Computed values

* La4Pd3Rh intermetallic in #8: PBEsol E_form -0.8 eV atom⁻¹
* NiPd3Cu8Si4 in Immm: r2SCAN E_form -0.2 eV atom⁻¹
* InAl4P5 (indium aluminum phosphide) in #8: PBEsol E_form -0.5 eV atom⁻¹
* VWRu2Ni4Si10 in C2: r2SCAN E_form -0.3 eV atom⁻¹
* niobium dioxide in #62: HSE06 (remark: doubtful: it includes the strain energy of another functional's geometry) E_form -2.5 eV atom⁻¹ [experiment: NbO2 (I41/a): formation enthalpy = -796 kJ/mol, or -2.75 eV/atom (298 K, thermochemical tables)]
* In3BiSe in P21/m: PET-OMAD-S (machine-learned potential) E_form -0.1 eV atom⁻¹
* LaLuRh5B4 (lanthanum lutetium rhodium boride) in #42: LAK (remark: doubtful: it includes the strain energy of another functional's geometry) E_form -0.7 eV atom⁻¹
* HfTi2Sb (hafnium titanium antimonide) in #63: r2SCAN+D3(BJ)-ATM E_form -0.5 eV atom⁻¹
* SnGeSeTe in R3m: r2SCAN E_form -0.2 eV atom⁻¹
* SSbSiTe2 in #1: PBEsol+D3(BJ) (remark: doubtful: it includes the strain energy of another functional's geometry) E_form -0.2 eV atom⁻¹
* CuGe2As3 in Cc: PBEsol E_form 0.0 eV atom⁻¹
* LaBiO3 (lanthanum bismuth oxide) in #62: BEEF-vdW (remark: doubtful: it includes the strain energy of another functional's geometry) E_form -2.4 eV atom⁻¹